Computed values

| Formula | Symmetry | Case | Method | Average volume per atom [Å^3/atom] | expt. |
|---|---|---|---|---|---|
| cubic NaBi₂ | Fd3̄m | - | SevenNet-0 (machine-learned potential) | 34.6 | - |
| monoclinic AuCuIn₂O₄ | C2/m | -1.6% strain applied along the [100] axis | DFT (PBEsol) | 14.1 | - |
| InAgTe2 | P-421m | - | DFT (PBE) | 29.9 | InAgTe2 (I-42d): volume 33.02 Å³/atom (diffraction) |
| cubic BaZrO₃ | - | pressure: 8 GPa, input structure: P4mm | PET-OMat-S (machine-learned potential) | 14.5 | BaZrO3 (Pm-3m) at ambient pressure: volume 14.73 Å³/atom (diffraction) |
| cubic As | Pm3̄m | - | PET-MAD-S 1.6 (machine-learned potential) | 20.0 | As (R-3m): volume 21.30 Å³/atom (4 K, diffraction) |
| tetragonal La₆AlSb | P4/mmm | - | DFT (PBEsol) | 29.4 | - |
| hexagonal Fe₄MgPb | P6̄m2 | at 10 gigapascals | DFT (PBEsol) | 13.3 | - |
| cubic ReO₃ | - | at 15 gigapascals | optB88-vdW | 12.6 | ReO3 (Pm-3m) at ambient pressure: volume 13.02 Å³/atom (diffraction) |
| rock-salt KCl | Fm3̄m | - | DFT (PBE) | 32.5 | volume 30.94 Å³/atom (diffraction) |
| tetragonal SrZn₂Ge₂ | I4/mmm | at 0.5 gigapascals | BLYP | 22.5 | - |
| B2 TiRh | Pm3̄m | - | MACE-MPA-0 (machine-learned potential) | 15.0 | TiRh (P4/mmm): volume 14.60 Å³/atom (diffraction) |
| rhombohedral BaNb₂V₂O₁₁ | R3̄m | - | DFT (PBE) | 16.2 | - |
| trigonal CdMn₃Te₄ | P3̄m1 | ferromagnetic | DFT (PBE) | 24.7 | - |
| orthorhombic Mg₂SiO₄ | Pbam | - | MACE-MPA-0 (machine-learned potential) | 9.1 | Mg2SiO4 (Pnma): volume 10.36 Å³/atom (295 K, diffraction) |
| tetragonal BaPbSn₂O₆ | P4/mmm | +0.8% strain applied along the [110] axis | r2SCAN meta-GGA | 13.9 | - |
| monoclinic MgZn₄O₅ | Cm | (100)-plane biaxial strain: -0.5% | PET-OMAD-S (machine-learned potential) | 11.8 | - |